Compound, Space group, Case, Functional, Remark, Result, expt.
PbAlO(BO3), Pnma, -, r²SCAN+D3, -, theoretical band-gap energy 3.33 eV, -
NbS2Cl2, C2/m, -, HSEsol, -, E_form -1.22 eV per atom, -
brucite magnesium hydroxide, -, -, r²SCAN+D4, -, shear modulus (isotropic average) 44.3 GPa; aggregate Young's modulus 106 GPa; Poisson coefficient ν in the isotropic approximation 0.197; elastic modulus C11 176 GPa; elastic modulus C12 49.3 GPa; elastic modulus C13 15.3 GPa, "shear modulus = 35.8 GPa (Brillouin elastic constants), C11 = 156.7 GPa (brucite, trigonal, single crystal, 300 K, Brillouin scattering), C12 = 44.4 GPa (brucite (CdI2-type, trigonal), single crystal, 300 K, Brillouin spectroscopy), C13 = 12 GPa (brucite, trigonal, single crystal, 300 K, Brillouin scattering)"
cubic cesium lead chloride, Pm-3m, -, rev-vdW-DF2, -, elastic modulus C33 58.0 GPa; elastic modulus C44 5.1 GPa; elastic modulus C66 5.1 GPa, C44 = 5.04 GPa (by ultrasound)
UB4 (uranium tetraboride), P4/mbm, -, "PET-OMATPES (a learned potential that was trained on r²SCAN), at its own relaxed structure and not DFT's", -, atomic volume 10.0 Å3/atom, volume = 9.96 Å³/atom (diffraction)
NiSO4, Cmcm, -, optB86b-vdW, -, E_form -1.20 eV per atom, "formation enthalpy = -873 kJ/mol, or -1.508 eV/atom (powder, 298.15 K, calorimetry)"
Ba2YCu3O7 (yttrium barium copper oxide), Pmmm, -, r²SCAN, -, crystal cohesive energy 5.10 eV per atom, -
Eu9MgB20O41S2, P63/m, -, RPBE, it relaxed far from the starting structure, Eu spin moment 6.37 μ_B, -
CaC2, I4/mmm, -, r²SCAN0, -, theoretical lowest direct bandgap 4.76 eV, -
wittichenite (BiCu3S3), -, -, rVV10, without LO-TO splitting, highest-frequency Γ mode without LO–TO splitting 329 cm^-1, "BiCu3S3 (P212121): highest zone-centre phonon = 331 cm⁻¹ (film, Raman)"
NbSe3, P21/m, -, GGA-PBEsol, -, shear modulus (isotropic average) 21.8 GPa; aggregate Young's modulus 54.9 GPa; Poisson coefficient ν in the isotropic approximation 0.257; elastic modulus C11 38.7 GPa; elastic modulus C12 13.6 GPa; elastic modulus C13 23.1 GPa, "Young's modulus = 250 GPa (298 K, along chain axis, vibrating reed)"
delta-Y2S3, P21/m, on the r2SCAN structure, HISS, -, theoretical lowest direct bandgap 2.81 eV, band gap = 2.58 eV (monoclinic)